InCl (Cmcm): theory against experiment

Density: calculated: PBEsol 4.526 g/cm³; r2SCAN+rVV10 4.44 g/cm³; r2SCAN 4.23 g/cm³; rev-vdW-DF2 4.228 g/cm³; vdW-DF-cx 4.46 g/cm³; optB86b-vdW 4.33 g/cm³; HSE06+D3 4.44 g/cm³ | expt.: 4.18 g/cm³ (red form); 4.07 g/cm³ (α (red, orthorhombic))
Melting point: calculated: r2SCAN 371.7 K | expt.: 498 K; 498.1 K (CRC Handbook value)